Computed values

[PET-MAD-S 1.6 (machine-learned potential)] VW4CN4 (space group P3m1), P_N (site 4 of 4), substitution level 1/16: substitution energy = 1.60 eV
[DD-r2SCANH] MgZrNb2O8 (space group C2), neutral Mg-on-Nb antisite (site 1 of 2), 24-atom cell: calculated gap between filled and empty levels = 0.392 eV, net spin moment of the cell = 3 μB, largest spin moment on one atom = 0.772 μB
[rev-vdW-DF2] lead(II) oxide (space group Pnma), freestanding sheet, 1-layer: cleavage energy = 0.28 J/m2
[DFT (LDA)] Zr3S (space group Cmcm): density of states within about 0.4 eV of the Fermi level = 0.753 states/eV per atom
[hybrid DFT (HSE06)] RuCo2Al3 (space group P4/mmm), V_Al[0] (8-fold site), 24-site supercell: density of states within about 0.4 eV of the Fermi level = 0.318 states/eV per atom
[DFT (r2SCAN)] Zr2ZnC (space group Cmcm), (001) facet, slab thickness = 9.1 Å: mean distance to the nearest neighbour = 2.359 Å, distance between the film's outermost nuclei = 6.954 Å, shortest distance between two atoms = 2.250 Å
[SG4] La2Ag2Sn3 (space group P2_1/m), V_La[0] (12-fold site), 28-site supercell: density of states within about 0.4 eV of the Fermi level = 0.398 states/eV per atom
[optB88-vdW] KAuBr3, slab model of the (100) surface, ~11 Å thick, indexed on the ordered crystal's axes, outermost Br replaced by I: electron affinity = 4.97 eV
[optPBE-vdW] CaIrO4 (space group C2/c): density of states within about 0.4 eV of the Fermi level = 0.576 states/eV per atom, spin polarisation near the Fermi level = 44.41 %, largest spin moment on one atom = 0.457 μB
[hybrid DFT (HSE06)] vanadium (space group Pm-3n): calculated band gap = 0.00 eV; vs experiment: V (Im-3m): band gap = 0 eV (a metal, no gap)
[hybrid DFT (HSE06)] scheelite-type calcium molybdate (space group I4_1/a), Sr_Ca, dopant: Sr, 10%: lattice constant a = 5.259 Å, lattice constant c = 11.52 Å, mean distance from the doped site to its 8 nearest neighbours = 2.552 Å, change in volume per atom = 1.256 %
[DFT-PBEsol] Ca4YSe5 (space group I4/m): bulk modulus = 59 GPa
[r2SCAN0] ordered Hf0.6Zr0.4S1.8Se0.2 (space group P3m1), V_Zr[0] (site 2 of 2), 45-site supercell: calculated widest gap near the Fermi level = 2.114 eV, calculated gap between filled and empty levels = 2.114 eV
[DFT (r2SCAN)] ordered HfAl0.5Ga2.5 (space group Cmmm): energy of formation = -0.39 eV/atom
[TM] LiTiPtGa (space group P4/nmm): density of states within about 0.4 eV of the Fermi level = 0.444 states/eV per atom
[DFT (r2SCAN)] La8AsTe4S3 (space group R-3m), neutral As-on-S antisite, 32-atom cell: mean outward shift of the defect site's first shell of neighbours = 0.051 Å, largest shift of a host atom = 0.060 Å